Computed values

PET-MAD-S 1.6 (machine-learned potential) gives Hg1 S2 Zn1 in Pmn21, no. 31 a heat of formation of -0.6 eV atom⁻¹.
r2SCAN predicts that Ge1 Pd2 Si1 in Pmc21, no. 26 has a heat of formation of -0.5 eV atom⁻¹.
PBEsol predicts that Ga2 P1 Sb1 in P-4m2, no. 115 (remark: doubtful: it includes the strain energy of another functional's geometry) has a heat of formation of -0.2 eV atom⁻¹.
PBEsol gives Hf1 Pd1 Ti1 Zn1 in P4/mmm, no. 123 (4/4 superlattice) a heat of formation of -0.4 eV atom⁻¹.
vdW-DF-cx predicts that Fe2 Mn1 Ni1 in Pmmm, no. 47 has a heat of formation of 0.1 eV atom⁻¹.
PBEsol gives Ge1 Hg2 O6 Pb1 in R32, no. 155 (2/2 superlattice) a heat of formation of -0.9 eV atom⁻¹.
PBE predicts that Al1 Ga1 In2 Sb4 in Pm, no. 6 has a heat of formation of -0.1 eV atom⁻¹.
PBEsol gives Hf1 O6 Pb2 Zr1 in P4mm, no. 99 (1/1 superlattice) a heat of formation of -2.6 eV atom⁻¹.
r²SCAN+rVV10 gives B2 Hf1 Ti1 in Pmc21, no. 26 (remark: doubtful: it includes the strain energy of another functional's geometry) a heat of formation of -0.8 eV atom⁻¹.
MACE-MPA-0 (machine-learned potential) gives KLaTi2O6 in P4/mmm a heat of formation of -3.2 eV atom⁻¹.
Experimentally, Co2FeGe (Fm-3m) has a formation enthalpy of -46 kJ/mol (give or take 0.022, at 298 K, by direct synthesis calorimetry). r2SCAN gives Heusler Co2FeGe in Fm-3m (remark: doubtful: it includes the strain energy of another functional's geometry) a heat of formation of -0.2 eV atom⁻¹.
PBE+D3(BJ) predicts that SbTaC2 in P63mc has a heat of formation of 0.7 eV atom⁻¹.